DFT results

Experimentally, CuBr2 (C2/m) has a static permittivity of 8.1 (single crystal, along c, 80 K, capacitance at 100 kHz). We ran r²SCAN+rVV10 and HSE06 on CuBr2 (cupric bromide) in C2/m, no. 12 and found that its static dielectric constant is 7.1. When BaLa2MnSe5 in I4/mcm, no. 140 is calculated with r²SCAN+rVV10 and PBEsol+U, the static dielectric constant is 22.0. When Ba2Cu3O5 in Cmmm, no. 65 is calculated with r²SCAN and HSE06, the static dielectric constant is 12.1. We ran r²SCAN and r²SCAN+rVV10 on Ba2ScAlTe5 in Cmc2_1, no. 36 and found that its static dielectric constant is 14.2. We ran r2SCAN meta-GGA on BaLa2(Te3O8)(TeO3)2 in C2/c, no. 15 and found that its static dielectric constant is 20.5. We ran r2SCAN meta-GGA on tetragonal caesium bifluoride and found that its static dielectric constant is 7.0. When LiH3As2O7 in C2/m, no. 12 is calculated with r2SCAN meta-GGA, the static dielectric constant is 6.0. As measured, BaCO3 (Pnma) has a static permittivity of 8.53 (powder, 291 K, dielectric measurement at 200 kHz). When post-aragonite barium carbonate is calculated with r2SCAN meta-GGA, the static dielectric constant is 12.4. When Ba3Y2O6 in I4/mmm, no. 139 is calculated with r2SCAN meta-GGA, the static dielectric constant is 46.6. We ran r²SCAN and r²SCAN+rVV10 on BaIn2Te4 in I422 and found that its static dielectric constant is 12.1. When GdO2 in C2/m, no. 12 is calculated with r²SCAN and HSE06, the static dielectric constant is 13.4. We ran r²SCAN and r²SCAN+rVV10 on CaAl2Te4 in P4/nbm, no. 125 and found that its static dielectric constant is 12.3. When Mg4NiO5 in C2/m is calculated with r²SCAN+U and HSE06, the static dielectric constant is 9.9. We ran r2SCAN meta-GGA on KHoBeF6 in P21/m and found that its static dielectric constant is 7.0. We ran r²SCAN+U and HSE06 on K2Mn(SO4)2·2H2O in P-1, no. 2 and found that its static dielectric constant is 6.2. We ran r2SCAN meta-GGA on AgCu2PS4 in Pmn2_1, no. 31 and found that its static dielectric constant is 9.6.